[LDA (VWN)] L21 MnPd2In: density of states within about 0.2 eV of the Fermi level = 0.500 states/eV per atom, mean Fermi velocity = 6.685 10⁵ m/s, spin polarisation near the Fermi level = -23.92 %, largest spin moment on one atom = 3.870 μB; vs measured: ordered moment 4.3 μB (powder, for Mn, neutron diffraction)
[r2SCAN+D3(BJ)] As4S3O (P1), -1.5% biaxial strain in the (001) plane: energy relative to the unstrained cell = 2.761 meV/atom, mean in-plane stress, positive in tension = -1.345 GPa
[DFT-HSE06] Pd5Hf (Cmmm, orthorhombic) (remark: without LO-TO splitting): highest zone-center phonon = 201 cm⁻¹
[GFN1-xTB (tight binding)] Al4NP3 (Amm2, orthorhombic) (remark: without LO-TO splitting): highest zone-center phonon = 434 cm⁻¹
[PET-OMat-S (machine-learned potential)] Li2BeZnSb2 (P-4m2, tetragonal): formation energy = -0.26 eV per atom
[DFT-HSE06] YbWF6 (Fm-3m) (remark: doubtful: the result may have an error that comes from the set-up or the analysis; without LO-TO splitting): highest zone-center phonon = 615 cm⁻¹
[rVV10] GeSnS3Te (P3m1, trigonal), ε_biax = -0.5% in the (0001) plane: volume = 23.8 Å³ per atom
[DFT-r2SCAN] TiZrSb (I4mm, tetragonal): resistivity from phonons at 300 K (in the basal plane) = 74.27 μΩ cm, resistivity from phonons at 300 K (along c) = 36.85 μΩ cm, electron-phonon coupling constant λ = 0.475, electrons' mean free path at 300 K = 3.014 nm
[DFT-r2SCAN] Ge3Se4O2 (P1, triclinic), ε_biax = -1.2% in the (010) plane: volume = 22.9 Å³ per atom
[DFT-HSE06] Cu6TaVTe8 (P-4m2, tetragonal): theoretical band gap = 1.51 eV
[rVV10] Mg2Sc2S2Se3 (P-3m1, trigonal): theoretical band gap = 1.16 eV
[HLE16] Ca4N2HI (R-3m, rhombohedral): theoretical band gap = 3.11 eV